Computed values

When CoCu (space group P4/mmm, #123) is calculated with WC (remark: doubtful: it includes the strain energy of another functional's geometry), the alloy formation energy referenced to the Fm-3m phases of copper and cobalt is 177.7 meV atom⁻¹.
When Si3C (space group R-3m) is calculated with r²SCAN, the electronic DOS in a window of about ±0.4 eV centered on the Fermi energy is 0.127 states/eV per atom.
When TaW2Mo2C5 (space group P3m1, #156) is calculated with GGA-PBEsol, the electronic DOS in a window of about ±0.4 eV centered on the Fermi energy is 0.295 states/eV per atom, the Hill-averaged shear modulus GH is 240.1 GPa, the Hill Young's modulus EH is 592.5 GPa, the elastic tensor component C11 is 639.1 GPa, the elastic tensor component C12 is 240.7 GPa and the elastic tensor component C13 is 175.8 GPa.
We ran MACE-MPA-0 (machine-learned potential) on monoclinic InGaO3 and found that its cell volume per atom is 12.9 Å³ per atom. In the lab, InGaO3 (P63/mmc) shows a volume of 11.42 Å³/atom (diffraction).
We ran DFT-LDA on a nickel dopant on a gallium site (NiGa) in CdZnGa4O8 (space group F-43m, #216) (1/8 substitution) and found that its total spin moment per cell is 1 Bohr magnetons and its highest spin magnetic moment among all atomic sites is 0.713 Bohr magnetons.
We ran GGA-PBEsol on a neutral Ge-on-Si antisite (site 3 of 3) in NbTi3Si3Ge (space group Pm) (32-atom cell) and found that its mean outward relaxation of the nearest neighbours around the defect is 0.029 angstrom and its largest atomic shift in the host crystal is 0.072 angstrom.
We ran r²SCAN on As substituting for Se (site 1 of 3) in Cd4SSe3 (space group Cm) (1 in 12) (remark: doubtful: the moment doesn't fit the electron count, so bands are partly filled on this k-mesh) and found that its total spin moment per cell is 0.775 Bohr magnetons and its highest spin magnetic moment among all atomic sites is 0.215 Bohr magnetons.
We ran GGA-PBE on L10 IrMn and found that its electronic DOS in a window of about ±0.4 eV centered on the Fermi energy is 1.061 states/eV per atom and its highest spin magnetic moment among all atomic sites is 2.428 Bohr magnetons.
We ran GGA-PBE on Si4Sn3Ge (space group Fmm2, #42) and found that its Hill-averaged shear modulus GH is 38.32 GPa, its Hill Young's modulus EH is 94.35 GPa, its max. Γ phonon freq. (computed cell) is 407.5 cm-1 and its mixing energy relative to SiGe and SiSn in the Pmma structure is 7.902 meV atom⁻¹.
When Co2NiSi6 (space group P-3m1, #164) is calculated with DFT-LDA, the cell volume per atom is 12.4 Å³ per atom.
We ran RPBE on a neutral Sc vacancy (site 1 of 4) in Sc7AlN8 (space group C2/m) (32-atom cell, from the pure elements) (remark: doubtful: it includes the strain energy of another functional's geometry) and found that its ΔEf is 8.67 eV.
When HfNbV4 (space group R-3m, #166) is calculated with PW91, the calculated band-gap energy is 0.00 eV.